Q: What does HSEsol give for orthorhombic niobium(V) oxide (Pmmn, no. 59)?
A: The theoretical band gap is 3.7 eV.
Measurements on Nb2O5 (amorphous) find a band gap of 3.4 eV.

Q: What does DFT-PBE give for orthorhombic MgZnH3F (Amm2, no. 38)?
A: The direction-averaged hole mass m_h (harmonic mean) is 0.657 m0.

Q: What does DFT-PBEsol give for huebnerite manganese(II) tungstate (spins alternating (100) planes)?
A: The V/N is 11 Å³ per atom.
Experiment gives MnWO4 (P2/c) a volume of 11.53 Å³/atom (diffraction).

Task: estimate the DFT-HSE06 result for RbYOTe (Pmm2) (-1.5% biaxial strain in the (001) plane).
Answer: theoretical band gap 0.8 eV

Q: What does HSE06@PBE give for tetragonal Hf3ZrO8 (P-4m2, no. 115) (-1% biaxial strain in the (100) plane)?
A: The theoretical band gap is 6.4 eV.

Q: What does DFT-PBE give for tetragonal Ni2TlAl (P4/mmm, no. 123)?
A: The V/N is 15 Å³ per atom.

Task: estimate the DFT-r2SCAN result for orthorhombic zinc orthostannate (Pbam, no. 55) (-0.5% biaxial strain in the (001) plane).
Answer: longest O–neighbour distance in the first coordination sphere 2.133 Å and (001) out-of-plane strain 0.410 %

Q: What does DFT-PBEsol give for orthorhombic SrMnCO2 (Pmmm, no. 47) (-1% uniaxial strain along [100])?
A: The net magnetic moment μ is 0.0 μ_B/atom.

Task: estimate the DFT-PBEsol result for rhombohedral Al2PSb (R3m, no. 160) (+1.6% biaxial strain in the (0001) plane).
Answer: V/N 25 Å³ per atom

Task: estimate the DFT-PBE result for orthorhombic Ho2YCo2Si3 (Cmcm, no. 63).
Answer: enthalpy of formation -0.8 eV atom⁻¹

Task: estimate the DFT-PBEsol result for L12 TiZn3 (Pm-3m) (+2% uniaxial strain along [110], other dimensions held).
Answer: mean density of states in a window of roughly ±0.2 eV centred on E_F 0.787 states/eV per atom, Fermi velocity averaged over the Fermi surface 3.508 10⁵ m/s, elastic strain energy 2.996 meV per atom and tension-positive uniaxial stress 3.761 GPa

Q: What does r2SCAN+D3(BJ) give for Ge2O3H2 (R-3)?
A: The mass density is 3.579 g/cm³, the average nearest-neighbor distance is 1.611 Å, the lattice parameter a is 9.005 Å, the cell parameter along the c axis is 15.48 Å and the mean Ge-site bond distance (CN = 4) is 1.695 Å.

Q: What does GLLB-SC give for SnGe2O6 (C222)?
A: The theoretical band gap is 5.3 eV.

Q: What does DFT-PBEsol give for monoclinic La2Ru3Fe3Si4 (P2/m, no. 10)?
A: The enthalpy of formation is -0.6 eV atom⁻¹.

Task: estimate the DFT-PBEsol result for a two-dimensional structure of VSSe.
Answer: largest local spin magnetic moment μ_spin 0.639 μ_B

Task: estimate the PET-OMat-S (machine-learned potential) result for tetragonal MnPt6Ni5 (P4/mmm, no. 123).
Answer: elastic stiffness constant C44 115.4 GPa